First-principles data

- Zn4STe3 (P3m1), Au substituting for Zn (site 4 of 4), 1 in 16: r²SCAN (remark: doubtful: the moment doesn't fit the electron count, so bands are partly filled on this k-mesh) computed widest gap near the Fermi level 0.491 eV, computed gap between filled and empty levels 0.000 eV
- Ba₄Bi₂S (#12), (010) slab, 9.6 Å film: r²SCAN ionization potential 2.17 eV
- Cu₃Ga₃Se₂Te₄ (#9), S dopant on a Se site (site 1 of 2), 1 in 4: r²SCAN lattice constant a 20.27 Å, lattice constant b 8.310 Å, lattice constant c 7.158 Å, mean distance from the doped site to its 4 nearest neighbours 2.338 Å, change in volume per atom -1.208 %
- Ti₃CuZn₂ (#123): r²SCAN+D3(BJ) volume 14.5 Å³ per atom
- Co₂NiRu₅Ge₂Si₆ (#1): r²SCAN formation energy -0.45 eV per atom
- CrRu2 (Pnma), (100) surface, 10.3 Å film: r²SCAN+rVV10 density of states within about 0.2 eV of the Fermi level 0.983 states/eV per atom
- Ta₂Co₆B (#225), (111) slab, 4.2 Å film: r²SCAN (remark: doubtful) surface energy 2.51 J/m²
- FrMnBr₃ (#194), S dopant on a Br site, 1 in 18: PBEsol (remark: not the ground state) substitution energy 1.34 eV
- CaFAt (#129), nanosheet, 2 layers: r²SCAN+D3(BJ) electron affinity 2.16 eV
- SnS₂ (#141): N12 computed widest gap near the Fermi level 1.406 eV, computed gap between filled and empty levels 1.406 eV [experiment: SnS2 (P-3m1): band gap = 2.28 eV (single crystal, XPS and inverse photoemission)]
- Sc₄CdGa₁₁ (#38), close pair: r²SCAN density of states within about 0.4 eV of the Fermi level 0.321 states/eV per atom, interaction energy of the pair (negative for attraction) -0.009 eV
- LuAlO₃ (#74), Ge dopant on an Al site, 1 in 8: PBEsol substitution energy 6.75 eV
- NaGdSe₂ (#166), (112̄0) slab, 4.1 Å film: HSE06 computed band gap 3.41 eV
- CsTl₂NbTe₄ (#121), (100) slab, 20.5 Å film: optB88-vdW electron affinity 3.99 eV
- NiCu4Al2 (R3m), (11-20) surface, 4.0 Å film: EV93 work function 4.05 eV
- PtGe₂ (#225), (111) slab, 10.4 Å film: r²SCAN+SOC surface energy 0.63 J/m²
- CoNi₃Cu₂Al₆ (#38), Si dopant on an Al site (next to 6 Al, 2 Cu and 6 Ni), 1 in 12: HSE06 density of states within about 0.4 eV of the Fermi level 0.242 states/eV per atom
- AgNbO₃ (#14): r²SCAN computed band gap 2.04 eV [experiment: AgNbO3 (perovskite): band gap = 2.8 eV]
- NbMo₆ (#148), (101̄0) slab, 10.2 Å film: PBEsol computed band gap 0.00 eV
- KV2Br6 (P-31m): PBEsol volume 30.5 Å³ per atom
- C15 NbCr₂, vanadium dopant on a Cr site, 1 in 16: HISS density of states within about 0.4 eV of the Fermi level 0.518 states/eV per atom
- Ta₅W (#65), (010) slab, 20.8 Å film: PBEsol computed band gap 0.00 eV
- PtNiCu₃ (#44), (110) slab, 8.4 Å film: r²SCAN density of states within about 0.2 eV of the Fermi level 0.652 states/eV per atom
- Ta₃VW₂ (#123): PET-OMat-S (machine-learned potential) bulk modulus 213 GPa
- BaCaCuAl (#160), neutral Ca-on-Ba antisite defect, 28-atom cell: PBEsol density of states within about 0.4 eV of the Fermi level 0.907 states/eV per atom
- Hf₆PtBi (#200), neutral Bi monovacancy, 32-atom cell: r²SCAN mean outward shift of the defect site's first shell of neighbours -0.034 Å, largest shift of a host atom 0.037 Å
- NbNi₂Si₂ (#139), (100) slab, 3.6 Å film: PBEsol surface energy 2.53 J/m²
- Ge₃Si (#25): HSE06 computed smallest direct gap 0.670 eV
- Fe2RhAu (I4/mmm), (100) surface, 5.7 Å film: AM05 computed band gap 0.00 eV
- KNaCd₂Sb₂ (#164): PET-OMAD-S (machine-learned potential) (remark: without LO-TO splitting) highest zone-center phonon frequency 177 cm⁻¹
- Zr2TiN2 (C2/m): r²SCAN+D3(BJ) volume 13.3 Å³ per atom
- LaZnAl (Pnma): HISS density of states within about 0.4 eV of the Fermi level 0.379 states/eV per atom